Calculated properties

## Sr3Bi4O9 [P3]
r2SCAN+rVV10, with faces that a learned potential relaxed and DFT didn't results
formation energy of a 5 nm nanoparticle from MLIP-relaxed slabs (no DFT relaxation): -1.865 eV/atom

## tetragonal copper(II) oxide [I4/mmm]
r2SCAN+U+rVV10 results
magnetization M: 0.00 μB per atom

## Li6BaCa3P2N8 [P21/c]
r2SCAN meta-GGA results
elastic shear modulus: 50 GPa
Young's modulus E: 122 GPa

## SrCa5Cd2O8 [Cmmm]
r2SCAN meta-GGA results
mass per unit volume: 4.76 g cm⁻³
E_compound − E_competing phases: 15 meV/atom
atomization energy per atom: 5.01 eV/atom

## Li3IrPd4Cd4In4(001) [P4/mmm]
r2SCAN meta-GGA results
remark: on the LiPd side of (001), C next to Li and Pd, H to Pd
EFS(CH4 dissociation, adjacent fragments, r²SCAN): 0.86 eV

## TiSiO4 (titanium orthosilicate) [F-43m]
r2SCAN meta-GGA results
mass per unit volume: 1.89 g cm⁻³
E_compound − E_competing phases: 85 meV/atom
atomization energy per atom: 6.54 eV/atom

## Cu7Se4 [C2/m]
r2SCAN meta-GGA results
incompressibility: 43 GPa

## 6R-tantalum(IV) sulfide
r2SCAN+rVV10 results
formation energy from the elements: -1.20 eV/atom
lab value: TaS2 (P63/mmc): formation enthalpy -354 kJ/mol (powder, Kubaschewski's thermochemical tables)

## Sc5Rh2(100) [C2/c]
r2SCAN meta-GGA results
surface energy per unit area: 1.41 J/m^2

## BiNbO4 (bismuth niobate) [C2/c]
r2SCAN meta-GGA results
incompressibility: 138 GPa

## Ir2Zn2B [Immm]
r2SCAN meta-GGA results
elastic shear modulus: 74 GPa
Young's modulus E: 196 GPa

## CaBiZnVO6 [Pnma]
r2SCAN meta-GGA results
mass per unit volume: 5.37 g cm⁻³
atomization energy per atom: 5.07 eV/atom

## BaLaF5 [P63/mmc]
r2SCAN+U results
incompressibility: 92 GPa

## SrZnAsF [P4/nmm]
r2SCAN meta-GGA results
average volume per atom: 19.1 Å^3/atom

## FeSi-type ruthenium monosilicide [P213]
r2SCAN+rVV10 results
magnetization M: 0.00 μB per atom

## Ga2MoO6(010) [Pbcn]
HSE06, as a correction to r2SCAN results
HSE06-calculated ionization energy (IE): 7.23 eV
electron affinity χ calculated with HSE06: 4.12 eV

## YNi4Zn [P6222], (10-10) surface
RPBE results
H adsorption energy (RPBE): -0.81 eV
N adsorption energy (RPBE): -0.68 eV
DFT-RPBE ΔΔE_ads(H − N): -0.12 eV

## K2FeSi3O9 [P-1]
r2SCAN+U results
remark: the magnetic order is undecided
largest site-resolved magnetic moment: 3.52 μB
saturation magnetic polarisation Js: 0.24 T
E(lowest non-FM order) − E(FM): 0.0 meV per magnetic atom

## Mo16Ga7B16 [Pmm2]
revTPSS results
mass per unit volume: 8.41 g cm⁻³
electronic density of states at the Fermi level N(EF): 0.26 per eV per atom

## Tl4P2O7 (thallous pyrophosphate) [P-3m1]
r2SCAN meta-GGA results
formation energy from the elements: -1.79 eV/atom

## PtZnGe [F-43m]
r2SCAN+rVV10 results
average volume per atom: 17.1 Å^3/atom

## CaSnI4 [P2/m]
r2SCAN meta-GGA results
elastic shear modulus: 5 GPa
Young's modulus E: 13 GPa

## Sr3Al(BO3)3 [R-3]
an optimally tuned hybrid with spin-orbit coupling results
calculated energy gap: 8.46 eV

## Sb4Te3Se3 [Cm]
r2SCAN+rVV10 results
mass per unit volume: 6.11 g cm⁻³
E_compound − E_competing phases: 3 meV/atom
atomization energy per atom: 2.89 eV/atom

## Rh2In2Sn [P-4c2]
r2SCAN meta-GGA results
mass per unit volume: 9.59 g cm⁻³
E_compound − E_competing phases: 85 meV/atom
atomization energy per atom: 4.19 eV/atom
electronic density of states at the Fermi level N(EF): 0.30 per eV per atom

## CsB4CN3 [P63/mmc]
r2SCAN meta-GGA results
mass per unit volume: 2.81 g cm⁻³
E_compound − E_competing phases: -66 meV/atom
atomization energy per atom: 6.29 eV/atom

## Ti4C3N [C2/m]
r2SCAN meta-GGA results
formation energy from the elements: -1.25 eV/atom

## Fe8MoO3(PO4)(P2O7)3 [P1]
r2SCAN+U results
average volume per atom: 11.4 Å^3/atom

## Cs2B3ON3 [P321]
r2SCAN meta-GGA results
average volume per atom: 18.7 Å^3/atom

## CuCrP2Se6 (copper chromium selenophosphate) [C2]
HSE06 hybrid DFT results
calculated energy gap: 1.37 eV

## pyrochlore yttrium zirconate
GGA-PBEsol results
incompressibility: 175 GPa

## Mn2Co2GeSi [P4mm]
r2SCAN meta-GGA results
calculated energy gap: 0.00 eV